Simulation summary

r²SCAN+rVV10 run on lanthanum oxyselenide (space group P-3m1) finished: V/N = 20.6 Å3/atom; vs experimental value: volume = 20.44 Å³/atom (diffraction)
r2SCAN run on IrK4O5 (space group C2) finished: V/N = 18.1 Å3/atom
HSE06+D3 run on BiDySe3 (space group R3m) finished: V/N = 26.8 Å3/atom
r²SCAN+rVV10 run on FeSi-type SnRh, spin-restricted finished: V/N = 17.0 Å3/atom; vs experimental value: SnRh (P213): volume = 16.90 Å³/atom (diffraction)
r2SCAN run on MnTi3V8O28 (space group R-3) finished: V/N = 15.4 Å3/atom
r2SCAN run on Ga3Ir2La (space group P6/mmm) finished: V/N = 18.1 Å3/atom
HSE06 run on LiScO2 (space group I41/amd) finished: V/N = 10.1 Å3/atom
r2SCAN run on RuZr6O (space group P-1) finished: V/N = 19.2 Å3/atom
HSEsol run on magnesium metaniobate (space group Pbcn) finished: V/N = 11.1 Å3/atom; vs experimental value: volume = 11.31 Å³/atom (diffraction)
r2SCAN run on AgCa (space group Cmcm) finished: V/N = 26.8 Å3/atom; vs experimental value: volume = 27.22 Å³/atom (diffraction)
r²SCAN+rVV10 run on Nb2F5 (space group Im-3m) finished: V/N = 12.9 Å3/atom; vs experimental value: volume = 13.08 Å³/atom (diffraction)
r²SCAN+rVV10 run on ScSbTe3 (space group R3m) finished: V/N = 31.2 Å3/atom
r2SCAN run on Ni8P3 (space group R-3c) finished: V/N = 10.5 Å3/atom
r2SCAN run on Rb6Si2O7 (space group P21/c) finished: V/N = 19.1 Å3/atom; vs experimental value: volume = 18.53 Å³/atom (diffraction)
r²SCANh run on RuSn7O16 (space group C2) finished: V/N = 11.6 Å3/atom
r2SCAN run on ZnLi2F4 (space group C2/m) finished: V/N = 11.3 Å3/atom
r2SCAN run on MnCa48Ge7O64 (space group Fm-3m) finished: V/N = 13.8 Å3/atom
r²SCAN+U run on zincochromite (zinc chromite) finished: V/N = 10.3 Å3/atom; vs experimental value: volume = 10.32 Å³/atom (298 K, diffraction)
r²SCAN+rVV10 run on Pt2RbSe3 (space group R-3m) finished: V/N = 26.2 Å3/atom
HSE06+D3 run on Sn2Bi2Se5 (space group P-3m1) finished: V/N = 26.7 Å3/atom
r2SCAN run on TlAsO2 (space group Pbcm) finished: V/N = 18.9 Å3/atom
r²SCAN+U run on TmV3O9 (space group C2/c) finished: V/N = 17.8 Å3/atom
r2SCAN run on Al6Cu4Ca (space group P-6m2) finished: V/N = 15.5 Å3/atom
r2SCAN run on GaBa3O5 (space group I4/mcm) finished: V/N = 17.2 Å3/atom